Simulation summary

With DFT (LDA), we obtain for γ′-TiNi3 a DOS near E_F (about ±0.2 eV) of 0.513 states/eV per atom and an average Fermi velocity of 1.875 10⁵ m/s.
Calculations on B3N2P (I-4m2) (+4.5% uniaxial strain along [100], other dimensions held) with GFN1-xTB (tight binding) yield a calculated direct band gap of 3.294 eV.
Calculations on cubic Ir1 Sb1 Ti6 (Pm-3, #200) with PET-OMat-S (machine-learned potential) yield a G_VRH of 48.50 GPa, a modulus of elasticity (Hill average) of 130.2 GPa, a highest Γ-point phonon frequency of the simulation cell of 321.8 cm-1, a ΔE_mix vs. Pm-3n Ti3Ir and Pm-3n Ti3Sb of 10.30 meV atom⁻¹, a Poisson's ratio (Voigt–Reuss–Hill average) of 0.343 and a longitudinal sound speed in the polycrystalline material of 5.209 km s⁻¹.
With DFT-HSE06, we obtain for Cu2SnSiP4 (I-4) (remark: doubtful: it includes the strain energy of another functional's geometry) a ΔE_f of -0.04 eV/atom.
With DFT-HSE06, we obtain for hexagonal As1 C2 Sn1 Ta4 (P-6m2, #187) a DOS near E_F (about ±0.2 eV) of 0.311 states/eV per atom.
With r2SCAN-L, we obtain for trigonal Hf3 S1 Se3 Te2 (P3m1, #156) (remark: doubtful: it includes the strain energy of another functional's geometry) a ΔE_f of -1.34 eV/atom.
Calculations on Sr2CuSi (R3m) with DFT-PBEsol (remark: doubtful) yield an average Fermi velocity of 2.729 10⁵ m/s.
Calculations on tetragonal Ge1 Si7 Ta2 W2 (I4mm, #107) with DFT-HSE06 yield a cell volume per atom of 14.1 A^3/atom.
Calculations on orthorhombic K2 Li1 Na1 Te4 Zn2 (C222, #21) with DFT-r2SCAN (remark: doubtful) yield a m_h* (harmonic average over directions) of 0.680 m_0.
With PET-OMat-S+D3(BJ) (machine-learned potential), we obtain for monoclinic Lu1 O4 Y1 (Cm, #8) a bulk modulus B_0 of 159 GPa.
As measured, CrSi2 (P6222) has a band gap of 0.35 eV. With TASK, we obtain for orthorhombic chromium disilicide (Fddd, #70) a calculated E_g of 0.16 eV.
With PET-MAD-S 1.6 (machine-learned potential), we obtain for InGaS2Te (Cc) an aggregate shear-wave velocity V_S of 1.909 km s⁻¹ and a θ_D from the mean sound velocity of 205.3 K.
With DFT-r2SCAN, we obtain for SrCu3S3O (Pm) (remark: doubtful: the cell and its end members may not have kept one structure) a ΔE_mix vs. Cmmm SrCu3O4 and Cmmm SrCu3S4 of 65.01 meV atom⁻¹.
Calculations on HfTaIn4 (P4/mmm) with MS2 yield a calculated E_g of 0.00 eV.
Calculations on Be2CdSSe2 (Cmc21) (on the lattice of Be2ZnSSe2) with evGW@r2SCAN yield a calculated direct band gap of 4.566 eV.
Calculations on MgPd2Al (Fm-3m) with MS2 yield a calculated E_g of 0.00 eV.